Simulation summary

Crystal, Space group, System, Functional, Remark, Work function Φ [eV], lab value
hexagonal VNbN2(11-20) surface, P-6m2, 8.5 Å film, LDA, doubtful, 3.91, -
hexagonal LaY(11-20) surface, P-6m2, 7.2 Å film, GGA-PBEsol, -, 2.90, -
orthorhombic MoP2(010) surface, Cmc21, 5.6 Å film, r²SCAN, -, 4.99, -
B2 NiAl(110) surface, Pm-3m, 8.1 Å film, AM05, -, 4.58, "work function = 4.81 eV (CsCl structure (B2), (110) face, photoemission low-energy cutoff)"